[r2SCAN+rVV10] GeAs2O7 [P-1, triclinic]: bulk modulus K = 71 GPa
[HSE06 hybrid DFT] Rb3BaGd2Lu2O7N [Cm]: calculated band gap = 2.75 eV
[r2SCAN+rVV10] Sc4Te4Se [C2/m]: cell volume per atom = 26.1 A^3/atom
[r2SCAN meta-GGA] Heusler Co2TiGe(211): surface energy = 2.48 J/m²
[r2SCAN+D4] (C16H17ONSe)(C16H17O2N) [P1, triclinic]: shear modulus G = 5 GPa, Young's modulus (Y) = 13 GPa
[HSE06 hybrid DFT] La2Zn2SbAsO2 [P4mm, tetragonal]: calculated smallest direct band-gap energy E_g,dir = 0.90 eV, calculated band gap in the presence of spin-orbit coupling = 0.70 eV, ρ_calc = 6.52 g/cm^3, energy above the convex hull of competing phases = 7 meV atom⁻¹
[HSE06 hybrid DFT] HgCd35Te28Se8 [P-4m2, tetragonal]: calculated band gap = 1.00 eV
[r2SCAN meta-GGA] SrLa8Zr7N16 [P-1, triclinic]: shear modulus G = 106 GPa, Young's modulus (Y) = 265 GPa
[QSGW with the vertex] BiRuS [P21/c, monoclinic]: bandgap E_g (QSGW + vertex) = 0.60 eV, vertex-corrected QSGW direct band gap = 0.76 eV
[r2SCAN meta-GGA] PbMg15Te16 [I-43m, cubic]: cell volume per atom = 34.5 A^3/atom
[r2SCAN+U] β-bismuth iron oxide: maximum on-site magnetic moment = 3.95 μB, saturation magnetization = 0.00 T, energy by which FM order is favored over the best competing order = -197 meV per magnetic atom; vs expt.: BiFeO3 (R3c): saturation magnetisation = 0.0146 T (nanostructure, 300 K, weak ferromagnetism, nanocrystalline film, from hysteresis loop); BiFeO3 (R3c): ordered moment = 3.9 μB (for Fe, give or take 0.2, including the spin that spreads onto neighbouring oxygen, at 5 K, by inelastic neutron scattering, on a single crystal)
[r2SCAN+rVV10] Zr2Sn3Te2 [Cmcm, orthorhombic]: net magnetization = 0.00 μ_B/atom